Computed values

According to mBEEF, the Cd_Ta defect in CrB-type tantalum monoboride (site fraction 1/14) has a D(E) averaged from about 0.4 eV below to about 0.4 eV above E_F of 0.235 states/eV per atom.
According to GGA-PBEsol, a neutral In vacancy (site 1 of 2) in MgTiCu4In2 in P4/mmm (32-atom cell) has a D(E) averaged from about 0.4 eV below to about 0.4 eV above E_F of 0.391 states/eV per atom.
At the LDA level, the v_O[0] defect (4-fold site) in LiH₃O₂ in #12 (48-atom simulation cell, with respect to the elemental phases) (remark: doubtful: it includes the strain energy of another functional's geometry) shows a ΔE_f of 4.62 eV.
At the r²SCAN level, the S_Cl defect in La₃Ga₄Cl in #140 (site fraction 1/4) shows an a-axis lattice constant of 8.198 Å, a unit-cell edge length c of 11.44 Å, a ⟨d_NN⟩ (dopant site, 6-fold coordination) of 2.939 Å and an atomic volume change ΔΩ/Ω_0 of 0.124 %.
According to GGA-PBEsol, a neutral N vacancy (next to 1 Mo, 2 Ti and 3 Zr) in Zr3TiMo2N6 in P-1 (36-atom cell, from the pure elements) has a ΔE_f of 3.46 eV.
According to GGA-PBEsol, Y substituting for Zr in ZrO2 in Pca21 (1 in 8) has an energy of substitution of 2.18 eV.
At the HISS level, the (100) surface of RbNa2NiO2 in I4/mmm (4.6 Å film) shows a magnetic moment per atom of 0.17 Bohr magnetons per atom.
According to r²SCAN, the (112̄0) facet of Pt₂NiAg in #166 (slab thickness = 6.8 Å) has a magnetic moment per atom of 0.41 Bohr magnetons per atom.
According to optB88-vdW, the Ag_Cu defect in Rh₃Cu in #139 (x_Ag = 10%) has a D(E) averaged from about 0.4 eV below to about 0.4 eV above E_F of 1.460 states/eV per atom.
At the M11-L level, LaScVAsO₈ in #119 shows a photon energy at which the absorption coefficient reaches 10 μm⁻¹ of 4.131 eV, a reflectivity at 589 nm of 12.65 %, an index of refraction n for 589 nm light of 2.104, an extinction coefficient at 589 nm of 0.000, an index of refraction n for 193 nm light of 2.335 and an extinction coefficient at 193 nm of 0.828.
According to GGA-PBEsol, the (110) facet of K₃NbSe₂Te₂ in #42 (slab thickness = 12.1 Å) has a calculated smallest direct gap of 1.415 eV.
According to HSE06+D3(BJ), In₂Ga₂Te₃S₃ in #8 has a photon energy at which the absorption coefficient reaches 10 μm⁻¹ of 2.259 eV, a reflectivity at 589 nm of 30.41 %, an index of refraction n for 589 nm light of 3.438, an extinction coefficient at 589 nm of 0.257 and an index of refraction n for 193 nm light of 1.957.
At the HSE06 level, the Sb_Al[0] defect (site 2 of 2) in GaAl₄As₃Sb₂ in #119 (simulation box of 30 atoms) shows a calculated widest band gap in the vicinity of the Fermi level of 0.550 eV and a calculated E_gap (HOMO-LUMO) of 0.403 eV.
According to BEEF-vdW, the (010) facet of Au₂Al in #36 (slab thickness = 17.7 Å) (remark: doubtful: it includes the strain energy of another functional's geometry) has a surface energy γ of 1.04 J m-2.
According to HISS+SOC, the Oᵢ[0] defect in InGaSTe in #187 (simulation box of 32 atoms) has a calculated E_gap (HOMO-LUMO) of 0.031 eV.
According to r²SCAN, V (vanadium metal) in #229 has a volume of 13.3 Å³ per atom. In the lab, V (Im-3m) shows a volume of 13.85 Å³/atom (300 K, diffraction).